1. Ti2SSeTe2 (P3m1, trigonal), biaxially strained by -2.4% in the (0001) plane: r2SCAN+rVV10 density of states N(E) averaged over approximately EF ± 0.2 eV 0.418 states/eV per atom, energy relative to the unstrained structure 10.82 meV atom⁻¹, average in-plane stress (tensile positive) -3.069 GPa
2. GaAu2BaGe (I-4m2, tetragonal), biaxially strained by -2.25% in the (110) plane: r2SCAN+SOC density of states N(E) averaged over approximately EF ± 0.2 eV 0.426 states/eV per atom, energy relative to the unstrained structure 5.093 meV atom⁻¹, average in-plane stress (tensile positive) -1.587 GPa
3. AgZnPd4Ca4 (C2/m, monoclinic): GGA-PBEsol density of states N(E) averaged over approximately EF ± 0.2 eV 0.385 states/eV per atom
4. WV2Si6 (C222, orthorhombic): LDA (VWN) density of states N(E) averaged over approximately EF ± 0.2 eV 0.461 states/eV per atom
5. Hf3ZrN4 (Pmmm): BLYP density of states N(E) averaged over approximately EF ± 0.2 eV 0.328 states/eV per atom
6. NbZnF6 (P312, trigonal), at p = 10 GPa: GGA-PBEsol density of states N(E) averaged over approximately EF ± 0.2 eV 1.202 states/eV per atom
7. W3Nb5 (P4/mmm, tetragonal): HSE12 density of states N(E) averaged over approximately EF ± 0.2 eV 0.762 states/eV per atom
8. hcp titanium, uniaxially strained by +1% along [0001]: r²SCAN density of states N(E) averaged over approximately EF ± 0.2 eV 0.943 states/eV per atom, average vF 3.063 10⁵ m/s, orientationally averaged unscreened plasma frequency 3.836 eV, bare in-plane plasma frequency ωp,ab 3.748 eV, Drude ħω_p (c-axis component) 4.004 eV, direction-averaged resistivity scaling figure of merit (ρ0λ) 12.25 10⁻¹⁶ Ω m²; vs experimental value: unstrained Ti (P63/mmc): plasma energy = 2.52 eV (Drude fit by eye to infrared optical constants)
9. Pd2ZrSr (P4/mmm, tetragonal): MN12-SX density of states N(E) averaged over approximately EF ± 0.2 eV 0.523 states/eV per atom
10. CrTa3 (P4/mmm, tetragonal), biaxially strained by +2% in the (100) plane: r²SCAN density of states N(E) averaged over approximately EF ± 0.2 eV 1.135 states/eV per atom, average vF 4.348 10⁵ m/s, energy relative to the unstrained structure 8.486 meV atom⁻¹, average in-plane stress (tensile positive) 4.905 GPa
11. CuCo2Ti3 (P4/mmm, tetragonal), biaxially strained by +3% in the (001) plane: GGA-PBEsol density of states N(E) averaged over approximately EF ± 0.2 eV 1.055 states/eV per atom, maximum spin magnetic moment on a single atom 0.000 μB, energy relative to the unstrained structure 10.36 meV atom⁻¹, average in-plane stress (tensile positive) 4.369 GPa, spin polarisation in the vicinity of the Fermi level 1.80 %
12. ordered Zr0.25Ti0.75Cu (P4mm, tetragonal), cell parameters taken from ZrTi3Au4: r2SCAN+rVV10 density of states N(E) averaged over approximately EF ± 0.2 eV 0.656 states/eV per atom
13. In3O4I (P4/mmm, tetragonal), cell parameters taken from Bi3O4I: OFR2 density of states N(E) averaged over approximately EF ± 0.2 eV 0.115 states/eV per atom
14. AlZn3 (Imm2, orthorhombic): GGA-PBEsol density of states N(E) averaged over approximately EF ± 0.2 eV 0.335 states/eV per atom, average vF 10.95 10⁵ m/s
15. PbMnLa (P4/nmm, tetragonal): PBEsol+SOC (remark: not the ground state) density of states N(E) averaged over approximately EF ± 0.2 eV 0.935 states/eV per atom, maximum spin magnetic moment on a single atom 3.569 μB, maximum absolute local orbital moment 0.033 μB
16. Al3Pt2 (I4/mmm, tetragonal), cell parameters taken from Ru2Al3: BEEF-vdW density of states N(E) averaged over approximately EF ± 0.2 eV 0.230 states/eV per atom, orientationally averaged unscreened plasma frequency 6.131 eV, bare in-plane plasma frequency ωp,ab 6.497 eV, Drude ħω_p (c-axis component) 5.325 eV, direction-averaged resistivity scaling figure of merit (ρ0λ) 12.87 10⁻¹⁶ Ω m², basal-plane ρλ 11.93 10⁻¹⁶ Ω m²